NaVO3 (P4mm, No. 99)
functional: hybrid DFT (HSE06)
calculated bandgap energy: 1.2 eV
experimental value: NaVO3 (C2/c): band gap 3.1 eV (powder, 295 K, diffuse reflectance)

Hf3AuN (R-3c, No. 167)
functional: DFT-PBE
ΔHf: -0.9 eV/atom